First-principles data

trigonal Sr2H2O2ClBr (P3m1) | PBEsol | static k value 7.0
cubic La2AuGe (Fm-3m) | r²SCAN | density of states N(E) averaged over approximately E_F ± 0.2 eV 1.200 states/eV per atom | Fermi velocity averaged over the Fermi surface 2.449 10⁵ m/s | direction-averaged Drude plasma frequency 3.047 eV | direction-averaged ρλ 13.78 10⁻¹⁶ Ω m²
trigonal Ga3PSb2 (P3m1), shear strain of +4.5% between the [0001] and [11-20] directions | PBEsol | lowest ω_opt(Γ) (< 0 if imaginary) 39.36 1/cm
Sr4Se3Te (I4/mmm) | PBEsol+D3 | calculated E_g^dir 1.853 eV
cubic TaZrMn4 (F-43m) | SevenNet-l3i5 (machine-learned potential) | incompressibility 180 GPa
tetragonal BaPt2In2 (I4/mmm), external pressure of 3 GPa | PBEsol | density of states N(E) averaged over approximately E_F ± 0.2 eV 0.566 states/eV per atom
Fe4Al3Ge (Im-3m) | PBEsol | net spin moment 0.21 μB/atom
monoclinic AgPbBr3 (Pm), (001) biaxial strain, ε = +1.2% | MACE-MPA-0 (machine-learned potential) | strain energy 0.802 meV atom⁻¹ | ⟨σ_∥⟩ (tension positive) 0.271 GPa
TiW2RuN2 (Imm2) | r2SCAN+SOC | density of states N(E) averaged over approximately E_F ± 0.2 eV 0.384 states/eV per atom
orthorhombic NaBiHf2O6 (Imm2), uniaxial strain ε = -2% along [001] | HISS+SOC | calculated bandgap 4.37 eV
MnFe2Si (Fm-3m), +2.4% shear strain between [110] and [001] | MS2 | density of states N(E) averaged over approximately E_F ± 0.2 eV 0.817 states/eV per atom | Fermi velocity averaged over the Fermi surface 1.577 10⁵ m/s | spin polarization around the Fermi energy 99.92 % | maximum atom-resolved spin moment 2.329 μ_B
tetragonal SrZrO3 (I4/mcm) | mBEEF | V/N 14.0 A^3/atom; vs experimental value: SrZrO3 (Pnma): volume = 13.79 Å³/atom (diffraction)
monoclinic AlBiO3 (C2/m), (001) biaxial strain, ε = -1% | r²SCAN | strain energy 1.225 meV atom⁻¹ | ⟨σ_∥⟩ (tension positive) -1.583 GPa
stannite Cu2HgGeS4, (110) biaxial strain, ε = +1% | r²SCAN | a-axis length 5.513 Å | lattice parameter c 10.60 Å | mass per unit volume 5.449 g/cc | mean distance to the closest neighbouring atom 2.312 Å | shortest Hg–X distance (X in the first shell) 2.573 Å | first-shell Hg bond distance (max.) 2.579 Å; vs experimental value: unstrained Cu2HgGeS4 (low-temperature tetragonal, I-42m): density = 5.5339 g/cm³ (calculated from X-ray cell); unstrained Cu2HgGeS4 (I-42m): a = 5.49 Å
orthorhombic Zn3ScS4 (Cmmm) | PET-OMat-S (machine-learned potential) | V/N 17.5 A^3/atom
orthorhombic Ag2CdGeSe2Te2 (Fmm2) | rVV10 (remark: doubtful: it includes the strain energy of another functional's geometry) | formation energy per atom -0.14 eV atom⁻¹